1. β-SnS (space group Cmcm), -2.4% uniaxial strain along [001]: DFT (LDA) energy relative to the unstrained cell 2.997 meV/atom, uniaxial stress, positive in tension -1.773 GPa
2. Al$_{3}$GaO$_{8}$Zn$_{2}$ (space group Cm, monoclinic), biaxially strained by -0.75% in the (001) plane: PBEsol+D3(BJ) hole mass (harmonic mean over directions) 1.560 m_e
3. body-centered cubic aluminium: DFT-PBEsol (remark: doubtful) mean Fermi velocity 15.82 10⁵ m/s
4. MgO$_{2}$Zn (space group P3m1, trigonal), P3m1-ordered, unlike-pair fraction 33%: HSE06@PBE theoretical band gap 3.27 eV; vs expt.: MgO2Zn (alloy, P63mc): band gap 4.5 eV (film)
5. CuPt-ordered AsIn$_{2}$P, +1% [0001] uniaxial strain: DFT-PBEsol lattice constant a 4.221 Å, lattice constant c 20.95 Å, density 5.171 g/cm³, mean distance to the nearest neighbour 2.577 Å, shortest distance from P to its first shell of neighbours 2.560 Å, longest distance from P to its first shell of neighbours 2.575 Å
6. C$_{4}$GeSi$_{5}$ (space group Imm2, orthorhombic), -1% [010] uniaxial strain: rev-vdW-DF2 density of states within about 0.2 eV of the Fermi level 0.072 states/eV per atom
7. Au$_{10}$BaSr (space group P6/mmm, hexagonal), -0.8% [0001] uniaxial strain: DFT-PBEsol (remark: doubtful: the k-mesh, or the interpolation on it, may be too coarse) energy relative to the unstrained cell 0.875 meV/atom, uniaxial stress, positive in tension -1.048 GPa
8. theta-aluminium oxide: DFT-PBE theoretical band gap 4.68 eV; vs expt.: band gap 7.4 eV (θ)